Crystal & Space group & System & Theory & Remark & Result & observed \\
\hline
Cd3ZnS3Se & Pm & +2.25% uniaxial strain along [010], other dimensions held & LDA & - & hole mass (harmonic mean over directions) 0.340 m_e; energy relative to the unstrained cell 3.591 meV/atom; uniaxial stress, positive in tension 2.186 GPa & - \\
CuGaO2 & R3m & -0.5% uniaxial strain along [1-100] & MACE-MPA-0 (machine-learned potential) & - & energy relative to the unstrained cell 0.091 meV/atom; uniaxial stress, positive in tension -0.454 GPa & - \\
Zr$_7$P$_4$O$_8$ & P$\bar{1}$, #2 & - & SevenNet-l3i5 (machine-learned potential) & without LO-TO splitting & highest zone-center phonon 617 cm-1 & - \\
GeSi3 & P3m1 & - & PBE & - & volume 21 Å³/atom & - \\
GeSiN2O & P21 & -2.4% biaxial strain in the (001) plane & PBEsol & - & electron effective mass 0.43 m_e & - \\
Li$_8$HfO$_6$ & R$\bar{3}$, #148 & - & r2SCAN & - & electron effective mass 1.54 m_e & - \\
Ru$_4$GeSn & P$\bar{6}$m2, #187 & - & PBEsol & - & volume 15 Å³/atom & - \\
CoNi2Pd & P3m1 & - & EAM (force field) & without LO-TO splitting & highest zone-center phonon 291 cm-1 & - \\
Ta$_2$Nb$_2$VN$_5$ & C2/m, #12 & - & PBE & - & formation energy -1.1 eV/atom & - \\
HfNF & F-43m & -1.2% uniaxial strain along [111] & LDA & - & volume 11 Å³/atom & - \\
PtCoNi$_2$Si$_4$ & Pm, #6 & cell parameters taken from PtPdNi$_2$Si$_4$ & vdW-DF2 & - & density of states within about 0.2 eV of the Fermi level 0.365 states/eV per atom & - \\
LaPd$_2$P$_2$ & I4/mmm, #139 & - & PBEsol & - & density of states within about 0.2 eV of the Fermi level 0.300 states/eV per atom & - \\
tetragonal ZnF$_2$ & - & - & r2SCAN & doubtful & hole mass (harmonic mean over directions) 1.703 m_e & - \\
BaSrBi & Imm2, #44 & - & PET-MAD-S 1.6 (machine-learned potential) & - & formation energy -1.0 eV/atom & - \\
BaSr$_2$Ti$_3$O$_9$ & P$\bar{3}$m1, #164 & biaxially strained by +0.75% in the (0001) plane & HSE06 & - & calculated smallest direct gap 3.413 eV & - \\
V$_2$GeO & Cmmm, #65 & at a pressure of 16 GPa & PBE & - & density of states within about 0.2 eV of the Fermi level 0.538 states/eV per atom & - \\
Mo$_6$CoSe$_8$ & R$\bar{3}$, #148 & - & PBE & - & density of states within about 0.4 eV of the Fermi level 0.684 states/eV per atom; spin polarisation near the Fermi level -19.21 %; largest spin moment on one atom 2.052 μB & - \\
CoCu$_3$ & C2/m, #12 & - & PET-OMat-S (machine-learned potential) & - & shear modulus (Hill average) 60.29 GPa; Young's modulus (Hill average) 160.1 GPa; Poisson's ratio (Hill average) 0.328; longitudinal speed of sound in a polycrystal 5.122 km/s; transverse speed of sound in a polycrystal 2.593 km/s; elastic Debye temperature 382.8 K & - \\
FeSi & Fm-3m & - & PBEsol & not the ground state & magnetic moment 0.6 μB/atom & FeSi (phase not stated): saturation moment per atom = 0.1 μB (5 K, disordered alloy, per Fe atom, magnetisation measurements) \\
anti-Ruddlesden–Popper Ca$_4$Bi$_2$O & - & +3% [001] uniaxial strain & LDA & - & calculated band gap 0.8 eV & - \\
W$_6$FeNi & Pm$\bar{3}$, #200 & - & PBEsol & - & magnetic moment 0.3 μB/atom & - \\
w-AlN & - & biaxially strained by -0.8% in the (0001) plane & PBEsol+D3(BJ) & without LO-TO splitting & highest zone-center phonon 737 cm-1 & AlN (F-43m): highest zone-centre phonon = 646 cm⁻¹ (film, infrared spectroscopic ellipsometry) \\
HfSi$_2$ & Fddd, #70 & - & PBEsol & - & lattice constant a 4.998 Å; lattice constant b 8.508 Å; lattice constant c 8.863 Å; density 8.271 g/cm³; mean distance to the nearest neighbour 2.621 Å; shortest distance from Hf to another atom 2.666 Å & HfSi2 (C49, Cmcm): density = 8030 kg/m³ \\
BaMn2Sb2 & I4/mmm & -1.2% uniaxial strain along [110] & PBEsol & not the ground state & magnetic moment 1.4 μB/atom & - \\
Al$_3$AsSb$_2$ & Cc, #9 & - & r2SCAN & - & formation energy -0.4 eV/atom & - \\
A15 V$_3$Ga & - & - & PBEsol & - & magnetic moment 0.0 μB/atom & - \\
Co$_4$NiIrCu$_2$ & P2/m, #10 & - & PET-OMat-S (machine-learned potential) & - & shear modulus (Hill average) 83.66 GPa; Young's modulus (Hill average) 218.6 GPa; Poisson's ratio (Hill average) 0.307; longitudinal speed of sound in a polycrystal 5.249 km/s; transverse speed of sound in a polycrystal 2.772 km/s; elastic Debye temperature 406.4 K & - \\
MgSn$_5$O$_6$ & P4mm, #99 & biaxially strained by -0.8% in the (001) plane & PBE+D3(BJ) & - & calculated smallest direct gap 1.531 eV & - \\
Rb$_3$BrI$_2$ & P4/mmm, #123 & - & PET-OMAD-S (machine-learned potential) & - & lowest optical phonon at the zone centre (negative if imaginary) 27.25 cm⁻¹ & - \\
AuGaSeTe & P4/mmm & - & MACE-MPA-0 (machine-learned potential) & - & bulk modulus 51 GPa & - \\
Cd$_4$Hg$_2$S$_5$Te & P3m1, #156 & - & PBE & without LO-TO splitting & highest zone-center phonon 274 cm-1 & - \\
TaWNb & Amm2 & on the lattice of TaWMo & LDA & - & calculated band gap 0.0 eV & - \\